Computed values

Within r2SCAN, NiAs-type PtSb [P63/mmc] is found to have a lattice parameter a of 4.176 Å, a c of 5.532 Å, a density ρ of 12.60 g/cm^3, an average nearest-neighbor distance ⟨dNN⟩ of 2.773 Å, a smallest first-neighbour distance of antimony of 2.779 Å and a longest Sb–neighbour distance in the first coordination sphere of 2.779 Å. Measurements on PtSb (P63/mmc) find a = 4.14 Å (NiAs type).

Within PET-MAD-S 1.6 (machine-learned potential), ordered WS1.5Te0.5 [#31] (remark: doubtful: it includes the strain energy of another functional's geometry) is found to have a formation energy of -0.71 eV per atom.

C2SiW [#186] ((0001) plane strained biaxially by +3%) was studied in PBE, where its εzz (z normal to the (0001) plane) equals -1.655 %.

Within r2SCAN, Cl2SSi [#12] (constrained to the SiSBr2 lattice) (remark: doubtful) is found to have a DOS near EF (about ±0.2 eV) of 0.285 states/eV per atom.

Within TPSS, O3V2 [#62] is found to have a magnetic moment of 0.66 μB/atom.

Within PBEsol, Co2Ni [#8] (+2% [001] uniaxial strain) is found to have a magnetic moment of 1.29 μB/atom.

příbramite (CuSbSe2) ((010) plane strained biaxially by -1%) was studied in PET-OMAD-S (machine-learned potential), where its ΔE vs. the undeformed cell equals 1.021 meV per atom and its average in-plane stress (tensile positive) equals -0.725 GPa.

Within PBE+U, Ag2CoF7In [#74] is found to have a magnetic moment of 0.27 μB/atom.

GeIrNi3Si3 [#6] was studied in r2SCAN, where its density ρ equals 8.426 g/cm^3, its average nearest-neighbor distance ⟨dNN⟩ equals 2.311 Å, its lattice parameter a equals 5.246 Å, its unit-cell parameter b equals 3.385 Å, its c equals 5.828 Å and its interaxial angle β in the conventional cell equals 90.28 degrees.

O3Sc2 [#167] was studied in PBEsol, where its formation energy equals -3.61 eV per atom. Experimentally, O3Sc2 (cubic, Ia-3) has a formation enthalpy of -1908 kJ/mol (298 K).

Within PBEsol, AgW [#65] (pressure: 2.5 GPa) (remark: doubtful) is found to have a lattice parameter a of 3.045 Å and a longest W–neighbour distance in the first coordination sphere of 3.239 Å.

AlAuO12Sb4 [#10] ((010) plane strained biaxially by +1.6%) was studied in AM05 (remark: doubtful), where its DOS near EF (about ±0.4 eV) equals 0.099 states/eV per atom.

Within PBE+U, NiZr2O5 [Cmcm] is found to have a computed lowest unoccupied minus highest occupied band energy on the Brillouin-zone sampling grid (can exceed the band gap, 0 if smaller than 0.1 eV) of 4.09 eV.

Ga2La [#74] was studied in r2SCAN, where its density ρ equals 6.734 g/cm^3, its average nearest-neighbor distance ⟨dNN⟩ equals 2.815 Å, its lattice parameter a equals 4.346 Å, its unit-cell parameter b equals 7.274 Å, its c equals 8.685 Å and its mean Ga-site bond distance (CN = 4) equals 2.739 Å.

Within SevenNet-0 (machine-learned potential), AlC2N [P2221] is found to have a lowest zone-centre optic mode frequency (negative when imaginary) of 224.4 cm-1.

Within SevenNet-l3i5 (machine-learned potential), FeMnO6Sr2 [#123] (biaxially strained by +1.5% in the (001) plane, cell otherwise fixed) is found to have a ΔE vs. the undeformed cell of 3.987 meV per atom and an average in-plane stress (tensile positive) of 3.554 GPa.

Within LDA, HfSn2GeO8 [Cmm2] (+3% uniaxial strain along [100]) is found to have a V/N of 11.5 Å3/atom.

ordered MgSe0.5S0.5 [#115] was studied in r²SCAN+rVV10, where its C33 equals 69.19 GPa, its C44 equals 28.53 GPa, its Poisson's ratio (Hill) equals 0.349, its longitudinal wave speed cL in a polycrystal equals 5.468 km s⁻¹, its aggregate shear-wave velocity VS equals 2.635 km s⁻¹ and its Debye temperature (elastic) equals 305.2 K.

Within PET-OMat-S (machine-learned potential), ordered KTa0.5Nb0.5O3 [#123] (+3% [100] uniaxial strain) is found to have a V/N of 13.5 Å3/atom.

Within LDA, CdI2-type Se2Sn is found to have a V/N of 24.4 Å3/atom. Experimentally, it has a volume of 25.64 Å³/atom (diffraction).

Within PBE+D3(BJ), ScTaCl8 [P2] (-1% biaxial strain in the (001) plane) (remark: doubtful) is found to have a unit-cell parameter b of 7.220 Å and a c of 6.257 Å.

Mn3NSn [#166] ((0001) plane strained biaxially by +1.6%) was studied in optB88-vdW, where its DOS near EF (about ±0.4 eV) equals 0.731 states/eV per atom and its maximum spin magnetic moment on a single atom equals 2.614 μB. In experiments on unstrained Mn3NSn (Pm-3m), the ordered moment is 2.5 μB (powder, for Mn, 250 K, neutron diffraction).

Ag2CuNi3Sn2 [#25] ((001) plane strained biaxially by +1%) was studied in r2SCAN, where its V/N equals 14.8 Å3/atom.

F2K4Se2Sr [#123] (-1.2% [001] uniaxial strain) was studied in LDA, where its ΔE vs. the undeformed cell equals 0.093 meV per atom and its uniaxial tensile stress (negative in compression) equals -0.086 GPa.

cubic BiLi3 [#225] (biaxially strained by +2.4% in the (001) plane, cell otherwise fixed) was studied in PBE, where its effective mass of electrons equals 0.35 mₑ.

Within PBE+D3(BJ), Hf2S3Se [P3m1] (at 8 GPa) is found to have a lattice parameter a of 3.517 Å, a c of 10.85 Å, a density ρ of 7.601 g/cm^3, an average nearest-neighbor distance ⟨dNN⟩ of 2.520 Å, a smallest first-neighbour distance of sulfur of 2.493 Å and a longest S–neighbour distance in the first coordination sphere of 2.508 Å.

Si4TaTi [#22] ((001) plane strained biaxially by -1.5%) was studied in SevenNet-l3i5 (machine-learned potential), where its V/N equals 14.2 Å3/atom.

Within PBEsol, zinc-blende OZn (remark: doubtful) is found to have a total (electronic + ionic) dielectric constant of 11.3. Measurements on OZn (wurtzite, P63mc) find a static permittivity of 9.

Within PBEsol, InAl2Sb3 [P3m1] is found to have a lowest zone-centre optic mode frequency (negative when imaginary) of 35.26 cm-1.

Within GW (G0W0@PBEsol), ordered Ga0.75Al0.25N [#156] is found to have a computed direct band gap of 3.817 eV. In experiments on Ga0.75Al0.25N (alloy, P63mc), the band gap is 3.95 eV (film, 106 nm, 300 K, spectroscopic ellipsometry).

Within SevenNet-l3i5 (machine-learned potential), Al3Co4Si [#146] ((0001) plane strained biaxially by -0.8%) is found to have a ΔE vs. the undeformed cell of 1.495 meV per atom and an average in-plane stress (tensile positive) of -2.527 GPa.

CNTaW [#25] was studied in LDA (remark: doubtful: it includes the strain energy of another functional's geometry), where its formation energy equals -0.76 eV per atom.